Simulation summary

According to DFT (PBE), GaAlN2 in P3m1 (-0.8% biaxial strain in the (0001) plane) has a cell volume per atom of 11.1 Å³/atom.
According to DFT (PBE), SrMg2 in I4/mmm has a cell volume per atom of 31.9 Å³/atom. Experimentally, SrMg2 (P63/mmc) has a volume of 31.40 Å³/atom (diffraction).
At the PBE+U level, holmium chromium oxide (HoCrO3) in Pnma, No. 62 shows a cell volume per atom of 11.3 Å³/atom.
At the r2SCAN meta-GGA level, SnSiO4 in C2, No. 5 (at a pressure of 2 GPa) shows a cell volume per atom of 16.2 Å³/atom.
According to MACE-MPA-0 (machine-learned potential), SnGe2Se3 in C2/m has a cell volume per atom of 24.2 Å³/atom.
According to MEAM (force field), MnCo2Ni intermetallic in Pmma, No. 51 (+1% uniaxial strain parallel to [010]) has a cell volume per atom of 11.2 Å³/atom.
According to PBE+D3(BJ), Se in Pmma, No. 51 (remark: doubtful: it relaxed to a cell whose proportions differ from the given one's by over 8%) has a cell volume per atom of 21.9 Å³/atom. As measured, Se (P21/c) has a volume of 29.81 Å³/atom (299 K, diffraction).
According to DFT-LDA, zirconium titanium nitride (ZrTi2N3) in P-3m1, No. 164 (at a pressure of 5 GPa) has a cell volume per atom of 9.8 Å³/atom.